{"formula": "Cl₈Mn₃", "sg": "P2", "xc": "HSE", "calculated direct band gap [eV]": 1.78}
{"formula": "Cs2ZnSiTe4", "sg": "C2", "xc": "HSE", "calculated direct band gap [eV]": 2.52}
{"formula": "CdO₆Sn₂Sr", "sg": "R3", "xc": "HSE", "calculated direct band gap [eV]": 3.43, "volumetric mass density [g/cm3]": 6.43, "E_compound − E_competing phases [meV per atom]": 27}
{"formula": "InKMo₂O₈", "sg": "P3̄m1", "xc": "HSE", "calculated direct band gap [eV]": 5.68}
{"formula": "Cu₂In₂S₆Si", "sg": "Cc", "xc": "HSE", "calculated direct band gap [eV]": 1.80, "volumetric mass density [g/cm3]": 4.11, "E_compound − E_competing phases [meV per atom]": 45, "measured": "Cu2In2S6Si (monoclinic): density 4.2342 g/cm³ (X-ray density)"}
{"formula": "F₈LiNaY₂", "sg": "Cmcm", "xc": "r2SCAN+rVV10", "calculated direct band gap [eV]": 8.13}
{"formula": "potassium iododichloride", "sg": "R3̄m", "xc": "HSE", "calculated direct band gap [eV]": 3.28}
{"formula": "ordered Cs₀.₅Li₀.₅Br", "sg": "I4̄2d", "xc": "HSE", "calculated direct band gap [eV]": 5.34}
{"formula": "AgPm₃S₇Sn", "sg": "P6₃", "xc": "HSE", "remark": "4f levels left out", "calculated direct band gap [eV]": 2.89}
{"formula": "BiCaNaSe₃", "sg": "C2/m", "xc": "HSE", "calculated direct band gap [eV]": 2.59}
{"formula": "K₂NbO₆Pa", "sg": "Fm3̄m", "xc": "HSE", "calculated direct band gap [eV]": 4.32}
{"formula": "AsFeSe", "sg": "P2₁/c", "xc": "HSE", "calculated direct band gap [eV]": 1.78, "measured": "band gap 0.6 eV (Arrhenius slope of resistivity)"}
{"formula": "NbRb₃Te₄", "sg": "Cmc2₁", "xc": "HSE", "calculated direct band gap [eV]": 1.83, "calculated band gap with SOC [eV]": 1.67}
{"formula": "HgLiS", "sg": "I4/mmm", "xc": "r²SCAN", "calculated direct band gap [eV]": 2.47}
{"formula": "thallium indium selenide", "sg": "C2/m", "xc": "r2SCAN+rVV10", "calculated direct band gap [eV]": 0.50, "measured": "TlInSe2 (TlSe type, I4/mcm): smallest direct gap 1.36 eV (single crystal, forbidden direct transition, extrapolated to zero pressure, optical absorption)"}
{"formula": "O₈SiZn₆", "sg": "I4̄2m", "xc": "HSE", "calculated direct band gap [eV]": 3.36, "volumetric mass density [g/cm3]": 5.02, "E_compound − E_competing phases [meV per atom]": 36}
{"formula": "CuRb₃S₄Ti", "sg": "C2", "xc": "DFT-LDA", "calculated direct band gap [eV]": 2.13}
{"formula": "Cl₂CsF₂Rb", "sg": "I4mm", "xc": "HSE", "calculated direct band gap [eV]": 4.73}
{"formula": "Ba₃O₅SSc₂", "sg": "P4/mmm", "xc": "HSE", "calculated direct band gap [eV]": 3.97}
{"formula": "InKO₂", "sg": "P6₃/mmc", "xc": "HSE", "calculated direct band gap [eV]": 3.82}
{"formula": "PbFCl-type strontium fluoride iodide", "xc": "rev-vdW-DF2", "calculated direct band gap [eV]": 4.30}
{"formula": "AsIMgSe₂", "sg": "C2/m", "xc": "HSE", "calculated direct band gap [eV]": 1.44}
{"formula": "AgCdI₆Sc", "sg": "P312", "xc": "HSE", "calculated direct band gap [eV]": 2.07}
{"formula": "CdGeO3", "sg": "C2/c", "xc": "HSE", "calculated direct band gap [eV]": 3.47, "volumetric mass density [g/cm3]": 5.88, "E_compound − E_competing phases [meV per atom]": 1, "measured": "density 5.7 g/cm³ (diopside type, direct density measurement)"}
{"formula": "F₂Li", "sg": "C2/m", "xc": "HSE", "calculated direct band gap [eV]": 4.89}
{"formula": "MgPdF4", "sg": "I-4", "xc": "HSE", "calculated direct band gap [eV]": 3.29}
{"formula": "In₃Li₃Mo₂O₁₂", "sg": "R3", "xc": "HSE", "calculated direct band gap [eV]": 3.66}
{"formula": "CdGe₂O₆Zn", "sg": "C2/c", "xc": "HSE", "calculated direct band gap [eV]": 3.66, "volumetric mass density [g/cm3]": 5.77, "E_compound − E_competing phases [meV per atom]": 20}
{"formula": "K₂PdSb₂", "sg": "Cmcm", "xc": "HSE", "calculated direct band gap [eV]": 1.45, "calculated band gap with SOC [eV]": 1.20}
{"formula": "CuAu-ordered In₀.₅Ga₀.₅P", "xc": "HSE", "calculated direct band gap [eV]": 1.82, "measured": "In0.5Ga0.5P (alloy, F-43m): band gap 1.9 eV (298 K, direct, random alloy (disordered Ga/In))"}
{"formula": "BeI₆Zn₂", "sg": "C222", "xc": "HSE", "calculated direct band gap [eV]": 3.73}
{"formula": "strontium selenite", "sg": "P2₁/m", "xc": "HSE", "calculated direct band gap [eV]": 5.11}